Simulation summary

| Formula | Space group | System | Theory | Remark | Result | experiment |
|---|---|---|---|---|---|---|
| orthorhombic HfNTi(010) slab | Cmmm | 3.7 Å slab | MACE-MPA-0 (machine-learned potential) | - | surface energy per unit area 2.23 J/m^2 | - |
| cubic Al5Au4Ga3 | P-43m | neutral Al vacancy (VAl) (site 2 of 3), cell size N_atoms = 24 | GGA-PBE | - | electronic density of states near the Fermi level (within about 0.4 eV) 0.346 states/eV per atom | - |
| NbMn | - | (010) film, about 11 Å thick ({110} on the underlying cubic axes), with Ti for the outermost Mn | GGA-PBEsol | - | calculated E_g 0.00 eV | - |
| hexagonal CdTe(10-10) slab | - | 12.1 Å slab | GGA-PBE | - | ionisation energy 5.31 eV | CdTe (phase not stated): ionisation energy 5.78 eV (p-type, quoted as hole affinity) |
| monoclinic AlN2Sc | C2/m | - | DFT-LDA | - | mean Al–neighbor distance (6 nearest neighbors) 2.076 angstrom | - |
| FeB-type TiSi | Pnma | Hf substituting for Ti, 25% Hf | DFT-LDA | - | electronic density of states near the Fermi level (within about 0.4 eV) 0.385 states/eV per atom | - |
| trigonal GeSeSn2Te2(11-20) slab | P3m1 | 4.3 Å slab | optB86b-vdW | - | conduction band minimum below the vacuum level 3.97 eV | - |
| La2O7Ti2 pyrochlore | - | vanadium incorporated on the Ti sublattice, substitution level 1/8 | r2SCAN meta-GGA | - | substitution energy 2.45 eV | - |
| trigonal Cd3S5TeZn3 | P3m1 | Al incorporated on the Zn sublattice (AlZn) (site 1 of 3), substitution level 1/9 | PET-MAD-S 1.6+D3(BJ) (machine-learned potential) | - | substitution energy 0.28 eV | - |
| VSnS2Se2 | Pm | sheet, 1 layer | PBE+D3(BJ) | - | formation enthalpy -0.44 eV atom⁻¹ | - |
| monoclinic HfSi4Ti | C2/m | - | r2SCAN meta-GGA | - | electronic density of states near the Fermi level (within about 0.4 eV) 0.247 states/eV per atom | - |
| Mo2SSe2Te | - | two-dimensional structure | GGA-PBE | - | alloy formation energy referenced to the corresponding Mo2S3Te and Mo2Se3Te sheets 6.176 meV/atom | - |
| cubic CaFH(110) slab | F-43m | 7.7 Å slab | HSE06@PBE | - | conduction band minimum below the vacuum level 0.79 eV | - |
| orthorhombic Cu3Sn(100) slab | Pmmn | 4.3 Å slab | GGA-PBE | - | surface energy per unit area 0.86 J/m^2 | - |
| zinc-blende GaP | - | - | GGA-PBE | - | calculated E_g 1.58 eV | band gap 2.24 eV (sphalerite, 298 K) |
| TaS2 | R-3m | sheet, 3 layers | WC | - | work function Φ 5.14 eV | TaS2 (P63/mmc): work function 5.6 eV |
| orthorhombic C3Hf2Zr(001) slab | Immm | 14.6 Å slab | MACE-MPA-0 (machine-learned potential) | - | surface energy per unit area 3.28 J/m^2 | - |
| trigonal CdHgSTe | P3m1 | - | DFT-LDA | - | compression modulus 54 GPa | - |
| hexagonal AsBr2RbSn2 | P-6m2 | - | HSE06 hybrid DFT | doubtful: the step to a band edge, which was taken from another method's bands, may not hold here | calculated E_gap (HOMO-LUMO) 0.000 eV | - |
| SnSi2 | Imma | (100) surface, 4.0 Å film, hydrogen-capped | vdW-DF | - | ionisation energy 5.01 eV | - |
| trigonal Co3Ge2SiTi3 | P3 | - | GGA-PBEsol | - | unit-cell parameter a 6.031 angstrom; cell length c 3.726 angstrom | - |
| hexagonal MoN2Zr | P-6m2 | - | GGA-PBEsol | - | C33 616.3 GPa; C44 176.9 GPa | - |
| MoB4 | Immm | neutral Mo vacancy, 25-atom cell, Mo-rich | PET-MAD-S 1.6 (machine-learned potential) | - | defect formation enthalpy ΔH_f 4.82 eV | - |
| FRb | - | (001) thin film, approx. thickness 11 Å, Ag instead of the outermost Rb | PBE+D3 | - | ionisation energy 6.22 eV | - |